DFT results

When the (101) surface of AgAu (P4/mmm) (11.7 Å film) is calculated with DFT-PBE, the vacuum work function is 4.86 eV.

When a (001)-oriented surface of B20 PtAl (P2₁3, no. 198) (7.4 Å thin film) is calculated with DFT-PBE, the vacuum work function is 4.55 eV.

When a (112̄0)-oriented surface of rhombohedral Hf₂Ti₂C₃N (R3̄m, no. 166) (6.3 Å thin film) is calculated with DFT-PBEsol, the vacuum work function is 3.43 eV.

When the (11-20) surface of NiPt (R-3m) (8.0 Å film) is calculated with DFT (LDA), the vacuum work function is 5.39 eV.

When a (100)-oriented surface of orthorhombic RuTe₂ (5.3 Å thin film) is calculated with DFT-PBEsol, the vacuum work function is 4.69 eV.

We ran DFT-PBE on a (100)-oriented surface of orthorhombic W₂CoB₂ (Immm, no. 71) (6.3 Å thin film) and found that its vacuum work function is 4.71 eV.

We ran RPBE on a (111)-oriented surface of α-W (15.6 Å thin film) and found that its vacuum work function is 4.01 eV. In the lab, it shows a work function of 4.47 eV (single crystal, (111) face, clean surface).

When a (100)-oriented surface of tetragonal LaNi₂Ge₂ (I4/mmm, no. 139) (8.3 Å thin film) is calculated with DFT-r2SCAN, the vacuum work function is 3.96 eV.

When the (001) surface of FeB-type LaSi (Pnma) (11.9 Å film) is calculated with PBE+D3, the vacuum work function is 3.12 eV.

When a (110)-oriented surface of body-centered cubic Au (4.6 Å thin film) is calculated with DFT-PBE, the vacuum work function is 5.34 eV. Experimentally, Au (fcc, (110) 1x2 reconstructed, Fm-3m) has a work function of 5.28 eV ((110) face, UPS secondary electron cut-off).

We ran DFT-PBEsol on the (100) surface of Hf2TaC3 (C2/m) (13.6 Å film) and found that its vacuum work function is 3.69 eV.

We ran DFT-PBE on a (010)-oriented surface of orthorhombic MgCdZn₂O₄ (Amm2, no. 38) (4.0 Å thin film) and found that its vacuum work function is 5.60 eV.

When a (100) film of Cu3In2AlO6 (about 14 Å thick (on the ordered crystal's own axes), with S for the outermost O) is calculated with DFT-PBEsol, the vacuum work function is 4.89 eV.

When a (110)-cut slab of HfC (thickness ~10 Å, S replacing the outermost C atoms) is calculated with RPBE, the vacuum work function is 3.39 eV.

We ran DFT-r2SCAN on a (101̄0)-oriented surface of hexagonal Ta₅NbN₆ (P6̄2m, no. 189) (4.5 Å thin film) and found that its vacuum work function is 4.66 eV.

When a (112̄0)-oriented surface of trigonal CoNiAsSb (P3m1, no. 156) (7.4 Å thin film) is calculated with DFT-PBEsol, the vacuum work function is 4.77 eV.

We ran DFT-PBEsol on a (001)-oriented surface of orthorhombic HfPdSi (Pnma, no. 62) (11.3 Å thin film) and found that its vacuum work function is 3.93 eV.

We ran DFT (LDA) on a (110)-oriented surface of monoclinic MnFeB₈ (P2/m, no. 10) (7.5 Å thin film) and found that its vacuum work function is 5.24 eV.

We ran RPBE on a (110)-cut slab of MnFePdSi (~8 Å thick) and found that its vacuum work function is 4.46 eV.

When a (010)-oriented surface of monoclinic Ni₂PI (Cm, no. 8) (7.4 Å thin film) is calculated with DFT (LDA), the vacuum work function is 5.10 eV.

When a (112̄0)-oriented surface of rhombohedral PbSiGe₂ (R3m, no. 160) (8.5 Å thin film) is calculated with DFT-PBE (remark: doubtful), the vacuum work function is 4.50 eV.

When a (010)-oriented surface of monoclinic PdNiSi₂ (P2₁/m, no. 11) (10.2 Å thin film) is calculated with DFT (LDA), the vacuum work function is 5.02 eV.

We ran DFT (LDA) on a (110)-oriented surface of tetragonal Ti₂AgIn (P4mm, no. 99) (7.0 Å thin film) and found that its vacuum work function is 4.42 eV.

We ran DFT-PBEsol on a substitutional As impurity at the Se site in a sheet of FeSe (As doping level: 25%) (remark: doubtful) and found that its vacuum work function is 4.47 eV.